First-principles data

We ran HSE06@PBE on ordered Al0.75Ga0.25N in P-43m, No. 215 and found that its calculated band-gap energy is 4.63 eV. When Al0.75Ga0.25N (alloy, wurtzite, P63mc) is measured, the band gap is 5.25 eV (film, 300 K, deep-UV photoluminescence).
When the (11-20) face of ordered Ga0.2Al0.8P0.8As0.2 in R3m, No. 160 (5.8 Å thick) is calculated with HSE06, the calculated band-gap energy is 1.10 eV.